Calculated properties

SCAN0 run on CaMg2Bi2 (No. 164), (0001)-plane biaxial strain: +1.5% finished: computed band-gap energy = 1.49 eV
rev-vdW-DF2 run on 3R-MoSe2, -2.4% [0001] uniaxial strain finished: E_strain = 2.039 meV atom⁻¹, uniaxial stress σ (positive in tension) = -1.254 GPa
DD-r²SCANH run on alpha-N (No. 205) finished: computed band-gap energy = 14.82 eV [measured: N2 (Pa-3): optical gap = 8.5 eV (film, 6 K, VUV absorption)]
hybrid DFT (HSE06) run on AlGa4N3O3 (Pmm2) (remark: doubtful) finished: mh* (harmonic average over directions) = 2.275 m_0
DFT (r2SCAN) run on Ba2ZrHfO6 (No. 123) finished: E_form = -3.70 eV/atom
hybrid DFT (HSE06) run on SrMg2Sb2 (No. 139), with the lattice vectors of SrMg2Bi2 finished: computed band-gap energy = 0.79 eV
DFT (PBEsol) run on InGa3Sb2As2 (No. 38) finished: ΘD (elastic) = 259.8 K
hybrid DFT (HSE06) run on Cd4ZnS5 (I-4m2) finished: cell volume per atom = 24.3 Å^3/atom
hybrid DFT (HSE06) run on Ag2ZnGeS3Te (No. 8) finished: computed lowest direct bandgap = 1.115 eV
DFT (PBEsol) run on Pb7S5Se2 (No. 166) finished: computed lowest direct bandgap = 0.179 eV
DFT (PBEsol) run on Mg2STe (No. 156) finished: average electron effective mass = 0.23 m_0
DFT (PBEsol) run on In5N2P2As (No. 160), (0001)-plane biaxial strain: +0.8% finished: frequency of the lowest Γ-point optical mode (negative values denote imaginary frequencies) = 32.16 1/cm
hybrid DFT (HSE06) run on Pd2CuAl (No. 65) (remark: doubtful: it includes the strain energy of another functional's geometry) finished: E_form = -0.74 eV/atom
DFT (PBEsol) run on CsSnTe2S (P1) (remark: doubtful) finished: static dielectric constant ε0 = 17.5
DFT (r2SCAN) run on CaAgP (P63/mmc) finished: E_form = -0.85 eV/atom
DFT (PBEsol) run on Cs2BiF6 (P-3m1) finished: E_form = -2.47 eV/atom
hybrid DFT (HSE06) run on NaLaSn2O6 (No. 146) finished: cell volume per atom = 12.8 Å^3/atom
DFT (r2SCAN) run on Pt2CuAl (No. 139) finished: E_form = -0.76 eV/atom
DFT (r2SCAN) run on MgCdSi2Sb2As2 (No. 5) finished: E_form = -0.16 eV/atom
DFT (PBEsol) run on Li2MgSnSe3S (No. 1) finished: frequency of the lowest Γ-point optical mode (negative values denote imaginary frequencies) = 65.62 1/cm, orientationally averaged electronic relative permittivity εr,∞ = 5.348, direction-averaged n(0) = 2.312
DFT (PBEsol) run on HfMnAu4 (No. 123), at p = 8 GPa finished: cell volume per atom = 16.4 Å^3/atom
DFT (PBEsol) run on Ca2MgS3 (No. 71) finished: vt (polycrystal) = 4.000 km/s, ΘD (elastic) = 480.3 K
DFT (PBEsol) run on NbAsS (No. 71), +3% [001] uniaxial strain finished: lattice constant a = 3.421 Å, b-axis lattice constant = 4.935 Å, lattice constant c = 12.22 Å, density = 6.435 g/cm³, mean nearest-neighbour distance = 2.505 Å, d_min(S–first shell) = 2.556 Å
r²SCAN+D4+SOC run on MgSiF6 (No. 148) finished: average electron effective mass = 0.56 m_0